Computed values

[r2SCAN+D3(BJ)] InSbS₄ [P2/m], -0.5% uniaxial strain along [010]: computed smallest direct gap = 0.981 eV
[rSCAN] ZnLiCsS₂ [I-4m2]: volume = 23.0 Å³ per atom
[WC] MgGeSe₂ [R-3m]: formation energy = -0.73 eV per atom
[r²SCAN] GaIn₄BP₆ [C222], on the lattice of In4GaBAs6: mean distance to the nearest neighbour = 2.412 Å, mean distance from the P site to its first shell of neighbours = 2.455 Å
[PET-OMat-S (machine-learned potential)] Al₃ZrHf₂ [Cmmm]: bulk modulus = 105 GPa
[r2SCAN+rVV10] TaZr₃Si₄Te₄ [I4mm]: volume = 22.2 Å³ per atom
[rSCAN] CdScLaMg [F-43m]: density of states within about 0.2 eV of the Fermi level = 1.130 states/eV per atom, mean Fermi velocity = 2.634 10⁵ m/s
[r²SCAN] CaPbWO6 [P312], on the lattice of SrPbWO6 (remark: without LO-TO splitting): highest zone-center phonon frequency = 743 cm⁻¹
[HSEsol] Zn₃CaSeTe₃ [R3m], +1.6% biaxial strain in the (0001) plane, other dimensions held: computed smallest direct gap = 1.982 eV
[BEEF-vdW] ZnPdYLa [Amm2]: formation energy = -0.56 eV per atom
[r²SCAN] ZnIrTaMg [F-43m]: lowest optical phonon at the zone centre (negative if imaginary) = 112.1 cm⁻¹
[PBEsol+DMFT] AlCo₂Si₂ [P-3m1]: largest lasting moment of a d shell in the paramagnet = 0.053 μB, largest instantaneous moment of a d shell = 1.285 μB, mass enhancement of the quasiparticles = 1.185
[r2SCAN+rVV10] TiGe₂O₆ [P-31m]: volume = 9.5 Å³ per atom
[WC] Ga₆NbTi [P4/mmm]: volume = 15.6 Å³ per atom
[PBEsol] ZnAg₂Sc [Fm-3m]: elastic constant C44 = 46.56 GPa, Drude plasma energy (mean over directions) = 5.368 eV, resistivity times mean free path, ρλ (mean over directions) = 10.06 10⁻¹⁶ Ω m², Poisson's ratio (Hill average) = 0.392
[r²SCAN] ω-Fe: volume = 12.3 Å³ per atom [measured: Fe (Im-3m): volume 11.77 Å³/atom (300 K, diffraction)]